First-principles data

GeBi2S2Te2, 2D sheet, +0.8% uniaxial strain in its plane, at right angles to a shortest lattice vector; PET-OMat-S (machine-learned potential); lowest Γ-point phonon frequency excluding acoustic modes (imaginary reported as negative) 27.06 cm-1
In2GaAsSb2 [P3m1]; PET-OMat-S+D3(BJ) (machine-learned potential); lowest Γ-point phonon frequency excluding acoustic modes (imaginary reported as negative) 30.01 cm-1
In3Ga2AlP6 [P3m1]; PET-OMat-S (machine-learned potential); lowest Γ-point phonon frequency excluding acoustic modes (imaginary reported as negative) 38.07 cm-1
wurtzite SiGe; GFN1-xTB (tight binding); lowest Γ-point phonon frequency excluding acoustic modes (imaginary reported as negative) 62.25 cm-1
CoMg5O6 [P3m1]; rigid-ion Morse (force field); lowest Γ-point phonon frequency excluding acoustic modes (imaginary reported as negative) 69.86 cm-1
SnGe3 [P-3m1], +1.5% biaxial strain in the (0001) plane; GFN1-xTB (tight binding); lowest Γ-point phonon frequency excluding acoustic modes (imaginary reported as negative) 31.23 cm-1
AgInBi2 [Immm]; PET-OMAD-S (machine-learned potential); lowest Γ-point phonon frequency excluding acoustic modes (imaginary reported as negative) 16.18 cm-1
anatase-type ZrO2; SevenNet-0+D3(BJ) (machine-learned potential); lowest Γ-point phonon frequency excluding acoustic modes (imaginary reported as negative) 130.8 cm-1
L10 NiFe; revPBE; lowest Γ-point phonon frequency excluding acoustic modes (imaginary reported as negative) 198.7 cm-1
In2AlAsSb2 [P3m1]; DFT-PBE; lowest Γ-point phonon frequency excluding acoustic modes (imaginary reported as negative) 30.14 cm-1
rhombohedral perovskite KNbO3, -0.8% uniaxial strain along [11-20]; PET-OMAD-S (machine-learned potential); lowest Γ-point phonon frequency excluding acoustic modes (imaginary reported as negative) 162.8 cm-1
Al4TeSe2S [P3m1]; PET-MAD-S 1.6+D3(BJ) (machine-learned potential); lowest Γ-point phonon frequency excluding acoustic modes (imaginary reported as negative) 21.50 cm-1
Mg2ZnO3 [P-3m1], -1.6% biaxial strain in the (0001) plane; DFT-PBEsol; lowest Γ-point phonon frequency excluding acoustic modes (imaginary reported as negative) 141.7 cm-1; direction-averaged optical dielectric constant 3.675; directionally averaged long-wavelength refractive index 1.917; Δn (ne − no) -0.005
Mo4AlCP2 [P-3m1]; DFT-PBE; lowest Γ-point phonon frequency excluding acoustic modes (imaginary reported as negative) 68.11 cm-1
ScInO3 [C2/m]; SevenNet-0 (machine-learned potential); lowest Γ-point phonon frequency excluding acoustic modes (imaginary reported as negative) 47.46 cm-1
WSSe [P-6m2], -1.6% biaxial strain in the (0001) plane; PBE+D3(BJ); lowest Γ-point phonon frequency excluding acoustic modes (imaginary reported as negative) 20.25 cm-1
Sb2STe2 [R3m]; PBEsol+D3(BJ); lowest Γ-point phonon frequency excluding acoustic modes (imaginary reported as negative) 56.50 cm-1
BaCdBiF [P4/nmm]; PET-MAD-S 1.6 (machine-learned potential); lowest Γ-point phonon frequency excluding acoustic modes (imaginary reported as negative) 36.53 cm-1
wurtzite InN [P63mc], +2.4% biaxial strain in the (0001) plane, other dimensions held; DFT-PBE; lowest Γ-point phonon frequency excluding acoustic modes (imaginary reported as negative) 86.90 cm-1
Si8CGe7 [C2]; GFN1-xTB (tight binding); lowest Γ-point phonon frequency excluding acoustic modes (imaginary reported as negative) 83.00 cm-1
ThPt2Ge2 [I4/mmm]; DFT-PBEsol; lowest Γ-point phonon frequency excluding acoustic modes (imaginary reported as negative) -50.23 cm-1
double perovskite Cs2CuBiCl6, at 2 GPa; DFT-PBEsol; lowest Γ-point phonon frequency excluding acoustic modes (imaginary reported as negative) 42.61 cm-1
VPtTe4 [P-3m1]; PET-OMat-S (machine-learned potential); lowest Γ-point phonon frequency excluding acoustic modes (imaginary reported as negative) 26.20 cm-1
CdSe, 2D sheet; DFT-PBEsol; lowest Γ-point phonon frequency excluding acoustic modes (imaginary reported as negative) 50.42 cm-1
H2CdO2 [P-3m1]; r2SCAN+D3(BJ)-ATM; lowest Γ-point phonon frequency excluding acoustic modes (imaginary reported as negative) 245.0 cm-1; direction-averaged optical dielectric constant 3.234; directionally averaged long-wavelength refractive index 1.798; Δn (ne − no) -0.154 [experiment: refractive index = 1.802 (at 589 nm, middle principal value)]
Sb2S3 [C2/m], +3% biaxial strain in the (001) plane, other dimensions held; r2SCAN+D3(BJ); lowest Γ-point phonon frequency excluding acoustic modes (imaginary reported as negative) 23.12 cm-1
Cd2AlNbS6 [R3]; MACE-MPA-0 (machine-learned potential); lowest Γ-point phonon frequency excluding acoustic modes (imaginary reported as negative) 46.90 cm-1
α-PbO2-type GeO2; DFT-PBE; lowest Γ-point phonon frequency excluding acoustic modes (imaginary reported as negative) 176.9 cm-1; direction-averaged optical dielectric constant 4.744; directionally averaged long-wavelength refractive index 2.178 [experiment: GeO2 (P42/mnm): electronic permittivity = 4.1 (in the basal plane); GeO2 (quartz, P3121): refractive index = 1.735]
TiMoS4 [P-6m2]; GFN1-xTB (tight binding) (remark: doubtful: it relaxed to a cell whose proportions differ from the given one's by over 8%); lowest Γ-point phonon frequency excluding acoustic modes (imaginary reported as negative) 17.69 cm-1
Li2CdSiS4 [I-4], -2% uniaxial strain along [001]; DFT-PBE; lowest Γ-point phonon frequency excluding acoustic modes (imaginary reported as negative) 87.89 cm-1; direction-averaged optical dielectric constant 4.625
Mg3SSe2 [Imm2]; PET-MAD-S 1.6 (machine-learned potential); lowest Γ-point phonon frequency excluding acoustic modes (imaginary reported as negative) 76.57 cm-1
WMoO6 [P4/mmm]; PET-OMat-S (machine-learned potential); lowest Γ-point phonon frequency excluding acoustic modes (imaginary reported as negative) -319.2 cm-1